{"formula": "2H-gold", "case": "+1.6% (11-20) biaxial strain, out-of-plane dimension fixed", "xc": "r2SCAN", "mean Fermi velocity ⟨vF⟩ [10⁵ m/s]": 13.66}
{"formula": "RuCoSi4", "sg": "R-3m", "case": "at 5 GPa", "xc": "PBEsol", "volume per atom [Å3/atom]": 13.3}
{"formula": "ZrGeO4", "sg": "I-4m2", "case": "+3% biaxial strain in the (110) plane", "xc": "SevenNet-0 (machine-learned potential)", "energy difference ΔE with respect to the unstrained lattice [meV atom⁻¹]": 14.37, "average of the two in-plane principal stresses (tension taken as positive) [GPa]": 5.855}
{"formula": "CuCo", "sg": "P-6m2", "case": "[11-20] axis strained uniaxially by +1.6%", "xc": "r2SCAN", "calculated energy band gap [eV]": 0.00}
{"formula": "arsenic telluride", "sg": "C2/m", "case": "uniaxial ε_[100] = +1.6%, ε⊥ = 0", "experiment": "unstrained As2Te3 (C2/m): band gap 1.0 eV (298 K)", "xc": "HSE06@PBE", "calculated energy band gap [eV]": 0.57}
{"formula": "Ru3MoZr2Si3", "sg": "Amm2", "xc": "r2SCAN+rVV10", "density of states N(E) averaged over approximately EF ± 0.2 eV [states/eV per atom]": 0.547}
{"formula": "PdCoSi2", "sg": "P21/m", "case": "[100], [010] shear strain component = +1.2%", "xc": "SevenNet-l3i5 (machine-learned potential)", "energy difference ΔE with respect to the unstrained lattice [meV atom⁻¹]": 0.289, "tangential stress [GPa]": 0.582}
{"formula": "WMoP3As", "sg": "Cm", "xc": "PBEsol", "volume per atom [Å3/atom]": 15.0}
{"formula": "Cu3Ni3Si2", "sg": "Pmm2", "xc": "PET-OMat-S (machine-learned potential)", "lowest optical phonon frequency at Γ (imaginary shown as negative) [cm-1]": 114.9}
{"formula": "AlMgSe2I", "sg": "P2/m", "xc": "PBEsol", "remark": "without LO-TO splitting", "ω_max(Γ) [cm-1]": 374}
{"formula": "NbMoO4", "sg": "C2/m", "case": "-2.4% biaxial strain in the (010) plane", "xc": "r2SCAN", "lattice constant a [angstrom]": 9.097, "b-axis lattice constant [angstrom]": 4.018, "unit cell dimension c [angstrom]": 7.817, "calculated density [g/cm³]": 6.407, "average nearest-neighbor distance [angstrom]": 1.954, "shortest Nb–neighbor distance in the first coordination shell [angstrom]": 1.902}
{"formula": "Co8Ta3Mo", "sg": "P3m1", "xc": "LDA", "volume per atom [Å3/atom]": 11.8}
{"formula": "Al2Ga3P4As", "sg": "Cm", "xc": "PBEsol", "lattice constant a [angstrom]": 12.89, "b-axis lattice constant [angstrom]": 3.887, "unit cell dimension c [angstrom]": 9.514, "calculated density [g/cm³]": 3.700, "average nearest-neighbor distance [angstrom]": 2.367, "conventional unit-cell parameter β [degrees]": 119.5}
{"formula": "trinickel aluminide", "sg": "Pmmn", "case": "at the lattice parameters of Cu3Al", "xc": "LDA", "density of states N(E) averaged over approximately EF ± 0.2 eV [states/eV per atom]": 1.349}
{"formula": "Mn3S2Te", "sg": "P3m1", "xc": "HSE06", "remark": "not the ground state", "net magnetization [Bohr magnetons per atom]": 2.50}
{"formula": "ordered W0.5Mo0.5N", "sg": "Pmm2", "case": "biaxial ε∥ = -1%, (010) plane", "xc": "LDA", "lattice constant a [angstrom]": 2.801, "b-axis lattice constant [angstrom]": 2.852, "unit cell dimension c [angstrom]": 4.860, "calculated density [g/cm³]": 13.16, "average nearest-neighbor distance [angstrom]": 2.145, "shortest N–neighbor distance in the first coordination shell [angstrom]": 2.133}
{"formula": "V3W2C5", "sg": "I-4m2", "case": "at the lattice parameters of W2Si3C5", "xc": "r2SCAN", "average nearest-neighbor distance [angstrom]": 1.943, "mean V-site bond distance (CN = 4) [angstrom]": 1.927}
{"formula": "NiCo3Si8", "sg": "Cmmm", "case": "P = 10 GPa", "xc": "MACE-MPA-0 (machine-learned potential)", "volume per atom [Å3/atom]": 12.5}
{"formula": "VHfSe4", "sg": "P-3m1", "xc": "LDA", "density of states N(E) averaged over approximately EF ± 0.4 eV [states/eV per atom]": 0.514, "spin polarization around the Fermi energy [%]": 44.49, "maximum local spin moment [Bohr magnetons]": 1.041}
{"formula": "Co2PtPd", "sg": "Cmmm", "case": "spins alternating (010) planes", "xc": "PBE", "calculated density [g/cm³]": 13.02, "average nearest-neighbor distance [angstrom]": 2.645}
{"formula": "Hf4ZrSe10", "sg": "P-3m1", "xc": "MACE-MPA-0+D3(BJ) (machine-learned potential)", "formation energy [eV atom⁻¹]": -1.37}
{"formula": "rock salt indium monoselenide", "xc": "PBE+D3(BJ)", "volume per atom [Å3/atom]": 24.9}
{"formula": "Si2GeN4", "sg": "P1", "xc": "PBEsol", "maximum first-shell bond length around nitrogen [angstrom]": 1.857}
{"formula": "MoBaS4", "sg": "I41/a", "case": "[001] axis strained uniaxially by -2%", "xc": "PBEsol", "remark": "doubtful: the result may have an error that comes from the set-up or the analysis", "conduction-band effective mass [mₑ]": 1.13}
{"formula": "antiperovskite MgCNi3", "case": "uniaxial ε_[001] = +1.6%, ε⊥ = 0", "xc": "PBE", "density of states N(E) averaged over approximately EF ± 0.2 eV [states/eV per atom]": 0.886, "energy difference ΔE with respect to the unstrained lattice [meV atom⁻¹]": 2.639, "uniaxial normal stress (compression negative) [GPa]": 4.676}
{"formula": "cubic LaTiO3", "sg": "Pm-3m", "experiment": "volume 12.05 Å³/atom (diffraction)", "xc": "r2SCAN", "volume per atom [Å3/atom]": 12.2}
{"formula": "Hf2SrBaO6", "sg": "Fm-3m", "xc": "PBEsol", "calculated density [g/cm³]": 8.036, "average nearest-neighbor distance [angstrom]": 2.232, "lattice constant a [angstrom]": 8.244, "mean Hf-site bond distance (CN = 6) [angstrom]": 2.061}
{"formula": "Na3MnCPO7", "sg": "P21/m", "case": "-1.6% uniaxial strain along [010]", "xc": "PBEsol", "maximum local spin moment [Bohr magnetons]": 4.370, "energy difference ΔE with respect to the unstrained lattice [meV atom⁻¹]": 0.954, "uniaxial normal stress (compression negative) [GPa]": -1.436}
{"formula": "Au3CsS2", "sg": "P-3m1", "xc": "r2SCAN", "hole effective mass mh* harmonically averaged over directions [mₑ]": 0.592}
{"formula": "cubic cadmium selenide", "sg": "F-43m", "case": "[110] axis strained uniaxially by -1%", "experiment": "unstrained CdSe (P63mc): volume 28.05 Å³/atom (diffraction)", "xc": "bond-order (force field)", "volume per atom [Å3/atom]": 27.5}
{"formula": "RuCuAl", "sg": "Imma", "xc": "PBEsol", "calculated density [g/cm³]": 7.681, "average nearest-neighbor distance [angstrom]": 2.519, "lattice constant a [angstrom]": 4.604, "b-axis lattice constant [angstrom]": 5.047, "unit cell dimension c [angstrom]": 7.129, "mean Ru-site bond distance (CN = 6) [angstrom]": 2.487}
{"formula": "ordered Ta0.75Nb0.25C", "sg": "C2/m", "xc": "PBEsol", "formation energy [eV atom⁻¹]": -0.67}